Crystal	Symmetry	Case	Functional	Remark	Result	experimental value
Zn5SSe3Te	Imm2	-0.8% biaxial strain in the (001) plane	Stillinger-Weber (force field)	-	volume 23.3 Å³/atom	-
trigonal ordered Sn₀.₅Ge₀.₂₅Si₀.₂₅	P3m1, no. 156	at 3 gigapascals	DFT (PBE)	-	lowest optical phonon at the zone centre (negative if imaginary) 37.00 cm⁻¹	-
GaInAsBi	P3m1	-1% biaxial strain in the (11-20) plane	DFT (LDA)	-	strain normal to the (11-20) plane 0.890 %	-
Mg3ZnO4	P4/mmm	-4.5% uniaxial strain along [001], other dimensions held	HSE06@PBE	-	calculated smallest direct gap 6.163 eV	-
cubic CsRbTeI₆	F-43m, no. 216	under uniaxial strain of +1.5% in the [001] direction	DFT (PBE)	-	calculated band gap 1.32 eV	-
orthorhombic TaVNbCN₂	Amm2, no. 38	-	DFT (r2SCAN)	-	longest distance from Ta to its first shell of neighbours 2.180 Å	-
IrCu5	R-3m	-	MACE-MPA-0 (machine-learned potential)	-	elastic constant C11 266.4 GPa; elastic constant C12 123.4 GPa; elastic constant C13 20.29 GPa; elastic constant C33 318.3 GPa; elastic constant C44 -32.97 GPa	-
monoclinic HfVO₄	P2₁/c, no. 14	-	DFT (PBE)	-	volume 11.4 Å³/atom	-
monoclinic GaB₄As₅	Cm, no. 8	-	DFT (PBEsol)	-	electron effective mass 0.29 m_e	-
Sc2InAl2N5	R-3m	+3% biaxial strain in the (0001) plane	DFT (PBEsol)	-	hole mass (harmonic mean over directions) 0.606 m_e; energy relative to the unstrained cell 27.89 meV/atom; mean in-plane stress, positive in tension 13.92 GPa	-
cubic ordered Ta₀.₅Nb₀.₅C	Fd-3m, no. 227	-	SevenNet-0 (machine-learned potential)	-	bulk modulus 306 GPa	-
TiTa2NbC4	P2/m	+1.5% biaxial strain in the (001) plane	DFT (PBEsol)	-	density of states within about 0.2 eV of the Fermi level 0.346 states/eV per atom; energy relative to the unstrained cell 8.985 meV/atom; mean in-plane stress, positive in tension 8.868 GPa	-
γ-silicon nitride	Fd-3m, no. 227	-	DFT (LDA)	doubtful: it includes the strain energy of another functional's geometry	energy relative to the P63/m structure 8.60 meV/atom	-
rhombohedral B₂NP	R-3m, no. 166	-	DFT (PBE)	-	density of states within about 0.2 eV of the Fermi level 0.248 states/eV per atom	-
KFe2As2	I4/mmm	-3% uniaxial strain along [110]	DFT (PBE)	-	volume 19.6 Å³/atom	-
tetragonal ordered InP₀.₂₅As₀.₇₅	I-42m, no. 121	-	revTPSS	doubtful: it includes the strain energy of another functional's geometry	formation energy -0.17 eV/atom	-
hexagonal silicon carbide (SiC)	P-6m2, no. 187	under uniaxial strain of +2% in the [1-100] direction	rev-vdW-DF2	-	hole mass (harmonic mean over directions) 0.726 m_e; energy relative to the unstrained cell 7.883 meV/atom; uniaxial stress, positive in tension 9.200 GPa	unstrained SiC (6H, P63mc): hole mass = 1 m_e (single overall value)
TaNbMo4P6	Cm	-4.5% biaxial strain in the (100) plane	DFT (r2SCAN)	-	lattice constant a 11.59 Å; lattice constant b 6.158 Å; lattice constant c 5.406 Å; density 8.206 g/cm³; mean distance to the nearest neighbour 2.409 Å; shortest distance from Mo to its first shell of neighbours 2.384 Å	-
orthorhombic tridymite (SiO2)	C2221	-1.2% uniaxial strain along [100]	DFT (PBE)	-	volume 15.5 Å³/atom	unstrained SiO2 (C2221): volume = 15.08 Å³/atom (diffraction)
orthorhombic ordered Cd₀.₅Zn₀.₅Ge₂O₅	Amm2, no. 38	biaxially strained by -1.6% in the (001) plane	DFT (PBEsol)	-	electron effective mass 0.21 m_e	-
hexagonal Mg₂ZnO₃	P6₃mc, no. 186	-	MACE-MPA-0 (machine-learned potential)	-	energy relative to the P3m1 order with 33% unlike pairs 0.084 meV/atom	-
orthorhombic manganese selenate (MnSeO₄)	Pnma, no. 62	-	DFT (r2SCAN)	-	magnetic moment 0.00 μB/atom	-
trigonal W₃VS₇Se	P3m1, no. 156	biaxially strained by +2.4% in the (0001) plane	PBE+D3(BJ)	-	magnetic moment 0.06 μB/atom	-
hexagonal LuZn₃PAs₂	P-6m2, no. 187	-	PBEsol+U	-	volume 24.2 Å³/atom	-